First-principles data

When unstrained TiO2 (anatase, I41/amd) is measured, the smallest direct gap is 3.98 eV (experiment quoted from earlier work). GW (G₀W₀@PBE) predicts that anatase titania (biaxial ε∥ = +1%, (001) plane) has a theoretical direct band gap of 3.877 eV.

MACE-MPA-0+D3(BJ) (machine-learned potential) predicts that rock-salt magnesium selenide (at 3 GPa) has a cell volume per atom of 19.1 A^3/atom.

PBEsol on HSE06 bands+SOC gives ScGaN2 (P3m1) (+1.5% biaxial strain in the (0001) plane) an electron mobility averaged over all directions at room temperature of 590.7 cm2/V·s, an electron mobility at room temperature averaged over directions in the strained plane of 740.2 cm2/V·s and a cross-plane electron mobility (normal to the strained plane, 300 K) of 291.7 cm2/V·s.

PBEsol predicts that K2PtBr4 (potassium tetrabromoplatinate) (P4/mmm, No. 123) (biaxial ε∥ = +2%, (001) plane) has a strain energy Es of 2.058 meV/atom and a ⟨σ∥⟩ (tension positive) of 0.506 GPa.